Simulation summary

According to DFT (PBEsol), NiNa5SO2 (P4/mmm) (-1% (100) biaxial strain) has a net spin moment of 0.1 μ_B/atom.
According to DFT (LDA), Ti2S (P-3m1) has an E_form of -1.1 eV/atom.
At the MACE-MPA-0 (machine-learned potential) level, MnAuK2Cl6 (P-3m1) (remark: without LO-TO splitting) shows a highest phonon wavenumber at q = 0 (without LO–TO splitting) of 240 cm^-1.
At the DFT (PBE) level, Zn4Mg3S2Se5 (R3m) (+3.38% shear deformation between [1-100] and [0001]) shows a directional harmonic mean hole mass ⟨1/m_h*⟩⁻¹ of 0.396 m_0, a strain energy of 1.613 meV atom⁻¹ and a τ of 0.643 GPa.
According to r²SCAN+D3(BJ)-ATM, TaNbSe5 (P1) (remark: doubtful: the gap is so narrow that the bands may be inverted) has an electron band mass of 0.60 m_0.
According to PET-OMat-S (machine-learned potential), WSiC2 (P3m1) has a lowest optical-branch frequency at the BZ center (negative for an imaginary mode) of 40.65 cm^-1.
At the MS2 level, niobium monophosphide (NbP) (I4_1md) (-2% (001) biaxial strain) shows a strain energy of 15.43 meV atom⁻¹ and a mean in-plane stress σ_∥ (positive = tensile) of -7.713 GPa.
In experiments on HgS (F-43m), the volume is 25.05 Å³/atom (diffraction). According to DFT (r2SCAN), mercury(II) sulfide (HgS) (P6_3mc) (P63mc starting geometry (form 2)) has an average volume per atom of 26 Å3/atom.
In the lab, unstrained GeO2 (P42/mnm) shows a volume of 9.22 Å³/atom (diffraction). According to DFT (PBE), rutile GeO2 (P42/mnm) (+0.8% biaxial strain in the (001) plane) has an average volume per atom of 10 Å3/atom.
At the PBE+D3(BJ) level, GaNaSSe (R3m) shows an average volume per atom of 23 Å3/atom.
At the DFT (PBEsol) level, Ni2PtFe (Pmmm) shows a unit-cell parameter a of 2.601 angstrom, a unit-cell edge length b of 3.517 angstrom, a c-axis lattice parameter of 5.222 angstrom, a ρ of 12.80 g/cm³ and an avg. NN distance r_NN of 2.497 angstrom.
According to DFT (PBEsol), Al4GaInN6 (P3m1) (+0.8% (11-20) biaxial strain) has a directional harmonic mean hole mass ⟨1/m_h*⟩⁻¹ of 0.743 m_0, a strain energy of 1.610 meV atom⁻¹ and a mean in-plane stress σ_∥ (positive = tensile) of 2.944 GPa.
At the PET-OMAD-S (machine-learned potential) level, Al3Ga3InN7 (Cm) (remark: without LO-TO splitting) shows a highest phonon wavenumber at q = 0 (without LO–TO splitting) of 746 cm^-1.
According to non-SCC DFTB+LJ (tight binding), h-boron nitride (-2.25% (0001) biaxial strain) (remark: doubtful) has a directional harmonic mean hole mass ⟨1/m_h*⟩⁻¹ of 0.867 m_0.
At the DFT (PBE) level, CdSn2SeTe2 (P3m1) (cell parameters taken from Sn2GeSeTe2) (remark: doubtful) shows an average DOS within approximately ±0.2 eV of the Fermi level of 0.071 states/eV per atom.
When unstrained WMg (P2/c) is measured, the volume is 32.58 Å³/atom (diffraction). According to DFT (PBE), WMg (Cmmm) (+1.5% (001) biaxial strain) has an average volume per atom of 18 Å3/atom.